| Compound | Symmetry | Method | Incompressibility [GPa] | measured |
|---|---|---|---|---|
| Be3 Se4 Zn1 | I4̄2m, tetragonal | r2SCAN | 76 | - |
| Sc4Pt3Ga | R-3m | r2SCAN | 130 | - |
| barium metatantalate (BaTa₂O₆) | Fm3̄m, cubic | r2SCAN | 216 | - |
| L10 TiGa | - | r2SCAN | 128 | - |
| LiNbO3-type magnesium titanate | - | r2SCAN | 176 | MgTiO3 (R-3): bulk modulus 161 GPa (single crystal, high-pressure single-crystal X-ray diffraction) |
| La3AlO6 | Cmc21 | r2SCAN | 125 | - |
| Pd1 Si1 Zr1 | Pnma, orthorhombic | r2SCAN | 172 | - |
| wakefieldite (yttrium orthovanadate) | - | r²SCAN+rVV10 | 144 | bulk modulus 138 GPa |
| Pb4Zr3TiO12 | Pm | r2SCAN | 126 | - |
| Y6Al2O | Fm-3m | r2SCAN | 65 | - |
| Al1 Sn1 V4 | Cmmm, orthorhombic | LDA | 171 | - |
| Co7 Ni2 | Cmcm, orthorhombic | r2SCAN | 222 | - |
| Lu2 O4 | C2/m, monoclinic | r2SCAN | 174 | - |
| AlGeTe | R-3m | r²SCAN+rVV10 | 32 | - |
| Fe1 Mn1 P2 | Pmc2₁, orthorhombic | r2SCAN | 148 | - |
| Ca1 Cr1 F7 Ra1 | P2₁/c, monoclinic | r²SCAN+U | 57 | - |